Calculated properties

At the r2SCAN level, ScHf3C2Te2 in P3m1 shows a DOS within ~0.4 eV of EF of 0.305 states/eV per atom.
At the HSE12 level, Mn2C in Pnnm (spins up-up-down-down) shows a DOS within ~0.4 eV of EF of 0.234 states/eV per atom and a largest on-site spin moment of 2.734 Bohr magnetons.
According to r2SCAN, La3Ir7Pd2 in R-3m has a DOS within ~0.4 eV of EF of 0.768 states/eV per atom.
At the r2SCAN level, Ti8CdCu3 in C2/m (+1.2% uniaxial strain along [001]) shows a DOS within ~0.4 eV of EF of 0.808 states/eV per atom, a strain energy of 0.571 meV atom⁻¹ and a uniaxial stress (+ tensile, − compressive) of 0.946 GPa.
According to r2SCAN-L, AgCuAuI2Br2 in Aem2 has a DOS within ~0.4 eV of EF of 0.845 states/eV per atom.
At the v2-sregTM level, La3Y3P2As4 in C2 shows a DOS within ~0.4 eV of EF of 0.118 states/eV per atom.
At the HSE06+D3(BJ) level, NbW3S3Se5 in P3m1 (at 1 GPa) shows a DOS within ~0.4 eV of EF of 0.165 states/eV per atom.
According to r2SCAN, Ba6NiZn in P-31c has a DOS within ~0.4 eV of EF of 1.129 states/eV per atom, an isotropic shear modulus μ (Hill approximation) of 5.69 GPa, a modulus of elasticity (Hill average) of 14.48 GPa, a c11 of 18.58 GPa, a c12 of 6.77 GPa and a c13 of 5.59 GPa.
According to BEEF-vdW, Ta2Ni5Pd5 in Pmmm (-3% uniaxial strain along [010]) has a DOS within ~0.4 eV of EF of 0.786 states/eV per atom, a strain energy of 6.122 meV atom⁻¹ and a uniaxial stress (+ tensile, − compressive) of -4.508 GPa.
At the HISS level, Pt3Ir2Al in Cmmm shows a DOS within ~0.4 eV of EF of 0.600 states/eV per atom.
According to r2SCAN, Hf2NbFe4Ge4 in Immm (no spin) has a DOS within ~0.4 eV of EF of 0.795 states/eV per atom and an energy relative to the ferromagnetically initialized state of 300.9 meV per Fe atom.
At the HSE06 level, Ta3Pt2Ni in P2_1/m (on the lattice of Zr3Pt2Ni) shows a DOS within ~0.4 eV of EF of 0.472 states/eV per atom.
At the rMS-RPBEl level, ordered InGaSn0.5Ge0.5S3 in Amm2 shows a DOS within ~0.4 eV of EF of 0.344 states/eV per atom.
At the LDA level, MnAl12 in Im-3 (at 20 GPa) shows a DOS within ~0.4 eV of EF of 0.237 states/eV per atom.
At the PBEsol level, Heusler NbCo2Al in Fm-3m (spins 120° spiral) shows a DOS within ~0.4 eV of EF of 0.904 states/eV per atom, a largest on-site spin moment of 0.778 Bohr magnetons and an energy relative to the state initialized with parallel spins of 56.74 meV per Co atom. Experimentally, NbCo2Al (Fm-3m) has an ordered moment of 0.67 μB (for Co).
According to r2SCAN, HgInGa4S8 in P-42m (on the lattice of HgInGa4Se8) has a DOS within ~0.4 eV of EF of 0.241 states/eV per atom.
According to PBEsol, Zr8In4Cd3Ga in I4/mmm (-1.5% uniaxial strain along [001], other dimensions held) has a DOS within ~0.4 eV of EF of 0.715 states/eV per atom, a strain energy of 2.369 meV atom⁻¹ and a uniaxial stress (+ tensile, − compressive) of -2.317 GPa.
At the PBEsol level, CaPd5AlGa in Fmm2 shows a DOS within ~0.4 eV of EF of 0.341 states/eV per atom.
At the GAM level, Sc3HfCo4 in Pmmm (spins alternating (100) planes) shows a DOS within ~0.4 eV of EF of 0.599 states/eV per atom and a largest on-site spin moment of 0.634 Bohr magnetons.
At the SOGGA level, IrPdNi4Ge4Si2 in I4mm (+2.4% biaxial strain in the (100) plane, other dimensions held) shows a DOS within ~0.4 eV of EF of 0.506 states/eV per atom.
According to r2SCAN, ordered Hf0.5Ti0.5Te2 in P2/c has a DOS within ~0.4 eV of EF of 0.395 states/eV per atom.
According to PBEsol, La3TiAl2O9 in P-3m1 (at 12 GPa) has a DOS within ~0.4 eV of EF of 0.320 states/eV per atom, a spin polarization near the Fermi level of 41.53 % and a largest on-site spin moment of 0.483 Bohr magnetons.
At the rev-vdW-DF2 level, ReW2MoSe8 in Imm2 shows a DOS within ~0.4 eV of EF of 0.226 states/eV per atom.
According to PBEsol, WN in P63mc (started as P63mc) has a DOS within ~0.4 eV of EF of 0.393 states/eV per atom.